First-principles data

| compound | symmetry | case | expt. | functional | result |
|---|---|---|---|---|---|
| Ag2ZrF7 | P21/c | - | - | r2SCAN+rVV10 | ΔHf -2.67 eV per atom |
| PbAu2F8 | I422 | - | - | r²SCAN | ΔHf -1.62 eV per atom |
| Ag2HgSiSeS3 | Cm | neutral Se vacancy | - | HSE | vacancy-induced Δμ_tot 0.00 Bohr magnetons |
| Au2TeS | Cm | neutral S vacancy, S-rich chemical potentials | - | r2SCAN+rVV10 | formation enthalpy 1.57 eV |
| ThSiO4 | P21/c | - | volume 12.38 Å³/atom (diffraction) | r²SCAN | average volume per atom 12.4 Å^3/atom |
| TaV5C3 | C2/m | (111) surface plane | - | r²SCAN | WF 4.27 eV |
| La5AlTe4 | I4/m | - | - | r2SCAN+rVV10 | Wulff shape elongation 1.02; flatness of the crystal's equilibrium form 1; ⟨γ⟩_Wulff 0.66 J m⁻²; formation energy of a 5 nm nanoparticle -1.352 eV per atom; Wadell sphericity of the Wulff polyhedron 0.84; proportion of the equilibrium crystal habit covered by {001} faces 34.4 % |
| cubic CsK2Sb | - | - | - | r2SCAN+rVV10 | bulk modulus 16 GPa |